Simulation summary

Zr4FeNi (space group P4/mmm)
functional: GGA-PBEsol
isotropic aggregate V_S: 2.354 km s⁻¹
elastic Debye temperature θ_D: 302.4 K
lab value: Zr2Ni0.5Fe0.5 (alloy, I4/mcm): Debye temperature = 232 K (calorimetric, T^3 term of low-temperature heat capacity in 9 T)